Simulation summary

Formula, Symmetry, System, Method, Volume [Å³ per atom], observed
NaNO2, "Imm2, orthorhombic", "biaxial ε_∥ = -1%, (010) plane", MACE-MPA-0 (machine-learned potential), 13.8, "unstrained NaNO2 (Imm2): volume 13.00 Å³/atom (30 K, diffraction)"